Within DFT-r2SCAN, Mo₂N (space group Cmcm) is found to have a net magnetic moment μ of 0.00 μB/atom.
Within rev-vdW-DF2, InO(NO₃) (space group Aem2) is found to have a net magnetic moment μ of 0.00 μB/atom.
CaY₃CuAu₃Si₄ (space group Cmcm) was studied in DFT-r2SCAN, where its net magnetic moment μ equals 0.00 μB/atom.
Within r2SCANh, YTaN₂ (space group P6₃/mmc) is found to have a net magnetic moment μ of 0.00 μB/atom.
Within r2SCAN+U+rVV10, TiV₂O₇ (space group C2/c) is found to have a net magnetic moment μ of 0.00 μB/atom.
Mg5Rh2Pt4Tl (space group P4/mmm) was studied in DFT-PBEsol, where its net magnetic moment μ equals 0.00 μB/atom.
La₂Rh₃Al (space group R3̄m) was studied in DFT-r2SCAN, where its net magnetic moment μ equals 0.00 μB/atom.
Within r2SCAN+rVV10, BeSnP₂ (space group P3̄m1) is found to have a net magnetic moment μ of 0.00 μB/atom.
Within DFT-r2SCAN, CaLaAl₂Si₂ (space group P6̄m2) is found to have a net magnetic moment μ of 0.00 μB/atom.
Within DFT-r2SCAN, Y₁₆PtSi₁₁ (space group P4̄) is found to have a net magnetic moment μ of 0.00 μB/atom.
Within r2SCAN+rVV10, Cs₂Mo₆Se₃S₃ (space group P6̄) is found to have a net magnetic moment μ of 0.00 μB/atom.
ZrSF2 (space group Pmma) was studied in DFT-r2SCAN, where its net magnetic moment μ equals 0.00 μB/atom.
Cs₂BeTiS₄ (space group Fddd) was studied in DFT-r2SCAN, where its net magnetic moment μ equals 0.00 μB/atom.
Within DFT-r2SCAN, eta-carbide-type Ti₄Ir₂O (remark: the magnetic order is undecided) is found to have a net magnetic moment μ of 0.09 μB/atom.
Within r2SCAN+rVV10, GeBr₂ (space group Fdd2) is found to have a net magnetic moment μ of 0.00 μB/atom.
Within DFT-HSE06, NaLiCuPO₄ (space group P6₂) is found to have a net magnetic moment μ of 0.00 μB/atom.
Within DFT-r2SCAN, K₂NiSb₂ (space group Cmcm) is found to have a net magnetic moment μ of 0.00 μB/atom.
La₄Ni₃Ir (space group R3̄m) was studied in DFT-r2SCAN, where its net magnetic moment μ equals 0.00 μB/atom.
LuBiO₃ (space group R3c) was studied in r2SCANh, where its net magnetic moment μ equals 0.00 μB/atom.
Sr₄La₅In₅Ta₂O₂₄ (space group P1̄) was studied in DFT-r2SCAN, where its net magnetic moment μ equals 0.00 μB/atom.
Within DFT-r2SCAN, SrTe2O7 (space group Imma) is found to have a net magnetic moment μ of 0.00 μB/atom.
Within DFT-r2SCAN, luzonite Ga3AlAs4 (space group P-43m) is found to have a net magnetic moment μ of 0.00 μB/atom.
Lu₅Se₆S₂ (space group P4₃32) was studied in r2SCAN+rVV10, where its net magnetic moment μ equals 0.00 μB/atom.
NaHoO₂ (space group R3̄m) was studied in DFT-r2SCAN (remark: 4f moments left out), where its net magnetic moment μ equals 0.00 μB/atom.
Within DFT-r2SCAN, Ti₃Al₇ (space group P4̄m2) is found to have a net magnetic moment μ of 0.00 μB/atom.
Tl₃VO₄ (space group Imm2) was studied in r2SCAN+rVV10, where its net magnetic moment μ equals 0.00 μB/atom.
Pt₃Sb (space group Pm3̄m) was studied in DFT-r2SCAN, where its net magnetic moment μ equals 0.00 μB/atom.
Cd₃SiO₄F₂ (space group Pnma) was studied in DFT-HSE06, where its net magnetic moment μ equals 0.00 μB/atom.
Within r2SCAN+rVV10, La₄Sb₂O (space group I4/mmm) is found to have a net magnetic moment μ of 0.00 μB/atom.
Mn₃Co₂Si₃ (space group P6₃/mcm) was studied in DFT-r2SCAN, where its net magnetic moment μ equals 1.29 μB/atom.
Within DFT-r2SCAN, MnNiAl2 (space group P4/mmm) is found to have a net magnetic moment μ of 0.71 μB/atom. Measurements on Ni0.5Mn0.5Al (alloy, Pm-3m) find a saturation moment per atom of 0.385 μB (4 K, vibrating sample magnetometry).
Within DFT-r2SCAN, Hf₄Zr₂Sn₃N₄ (space group P6̄m2) is found to have a net magnetic moment μ of 0.00 μB/atom.